First-principles data

[PBE+U] CaZn3Cr4O12 in Im-3, no. 204: mean atomic volume = 10.2 Å³ per atom
[GFN1-xTB (tight binding)] Ga5P3As2 in R3m, no. 160, -0.5% uniaxial strain along [0001]: mean atomic volume = 23.0 Å³ per atom
[PET-MAD-S 1.6 (machine-learned potential)] Hf3TiAl2C2 in P3m1, no. 156: mean atomic volume = 15.8 Å³ per atom
[SCAN] LiInO2 in P-6m2: mean atomic volume = 12.2 Å³ per atom
[rev-vdW-DF2] Ge8SSe3Te4 in Pm, no. 6, +2.4% uniaxial strain along [010]: mean atomic volume = 25.9 Å³ per atom
[DFT-PBEsol] Zr3GeO8 in R-3m: mean atomic volume = 10.4 Å³ per atom; vs experimental value: Zr3GeO8 (I-42m): volume = 10.91 Å³/atom (diffraction)
[GFN1-xTB (tight binding)] Al2GaP3 in P3m1: mean atomic volume = 21.8 Å³ per atom
[DFT (LDA)] L12 Ag3In: mean atomic volume = 17.2 Å³ per atom; vs experimental value: volume = 17.79 Å³/atom (diffraction)
[MACE-MPA-0 (machine-learned potential)] BaSiSb2 in P3m1: mean atomic volume = 37.2 Å³ per atom
[DFT-PBEsol] Au2AgSn2 in I41/amd, no. 141: mean atomic volume = 21.7 Å³ per atom
[rigid-ion Morse (force field)] GeZr2SiO8 in Cmm2, no. 35, Cmm2 order with 60% unlike pairs: mean atomic volume = 10.8 Å³ per atom
[WC] B2 ruthenium aluminide in Pm-3m, no. 221: mean atomic volume = 13.2 Å³ per atom; vs experimental value: volume = 13.39 Å³/atom (diffraction)
[DFT-PBEsol] NaInB2C2 in P-3m1, no. 164, at 1.5 GPa: mean atomic volume = 10.7 Å³ per atom
[DFT-PBEsol] α-Ta2C in P-3m1, -1.2% biaxial strain in the (0001) plane: mean atomic volume = 13.4 Å³ per atom; vs experimental value: unstrained Ta2C (P-3m1): volume = 13.77 Å³/atom (293 K, diffraction)
[DFT-PBEsol] TaNbBi2 in Imm2, no. 44: mean atomic volume = 22.4 Å³ per atom
[DFT-PBEsol] B-Ta2O5 in C2/c, +2.4% biaxial strain in the (001) plane: mean atomic volume = 12.4 Å³ per atom; vs experimental value: unstrained Ta2O5 (Pmmm): volume = 12.73 Å³/atom (diffraction)
[MACE-MPA-0 (machine-learned potential)] ZnSn2GeO4 in Cm, no. 8, -2.4% biaxial strain in the (100) plane: mean atomic volume = 16.3 Å³ per atom
[PET-OMat-S (machine-learned potential)] barium iron tantalate in P4/mmm, no. 123 (remark: not the ground state): mean atomic volume = 13.9 Å³ per atom
[DFT-PBE] boron phosphate in P3121, no. 152, at 15 GPa: mean atomic volume = 8.7 Å³ per atom; vs experimental value: BPO4 (P3121) at ambient pressure: volume = 9.48 Å³/atom (diffraction)
[PBE+D3(BJ)] TaWMo2S8 in Imm2, no. 44, +2.4% biaxial strain in the (010) plane: mean atomic volume = 18.4 Å³ per atom
[PET-MAD-S 1.6+D3(BJ) (machine-learned potential)] PbMg5S3Se3 in Cm, no. 8: mean atomic volume = 25.8 Å³ per atom
[EAM (force field)] CoCu3Al3 in R3m, no. 160, +2.4% biaxial strain in the (0001) plane (remark: doubtful: it relaxed to a cell whose proportions differ from the given one's by over 8%): mean atomic volume = 14.2 Å³ per atom
[SevenNet-l3i5 (machine-learned potential)] Ba2H6CoO6 in P21/c, no. 14, +2.4% biaxial strain in the (010) plane: mean atomic volume = 11.4 Å³ per atom; vs experimental value: unstrained Ba2H6CoO6 (P21/c): volume = 10.73 Å³/atom (298 K, diffraction)
[CHGNet 0.3.0 (machine-learned potential)] MnFePd6 in Fm-3m, no. 225: mean atomic volume = 14.9 Å³ per atom
[DFT-PBEsol] sodium bifluoride in R-3m, no. 166, -1.2% uniaxial strain along [0001]: mean atomic volume = 12.1 Å³ per atom; vs experimental value: unstrained NaHF2 (R-3m): volume = 11.98 Å³/atom (diffraction)
[DFT-PBE] RuWO5 in I4mm: mean atomic volume = 17.2 Å³ per atom
[DFT-PBEsol] InSn in C2/m: mean atomic volume = 25.8 Å³ per atom
[rigid-ion Morse (force field)] Mg4ZrSnO8 in P2/m, no. 10, +3% biaxial strain in the (001) plane: mean atomic volume = 11.8 Å³ per atom
[PBE+D3(BJ)] WMoS4 in R3m, no. 160: mean atomic volume = 17.3 Å³ per atom
[PET-MAD-S 1.6 (machine-learned potential)] Pt3NiSi4 in Pm, -1% biaxial strain in the (001) plane: mean atomic volume = 14.2 Å³ per atom
[optB88-vdW] fct iron platinum: mean atomic volume = 14.1 Å³ per atom; vs experimental value: volume = 13.70 Å³/atom (diffraction)
[MACE-MPA-0 (machine-learned potential)] Hf3GeO8 in P2/m, no. 10: mean atomic volume = 12.0 Å³ per atom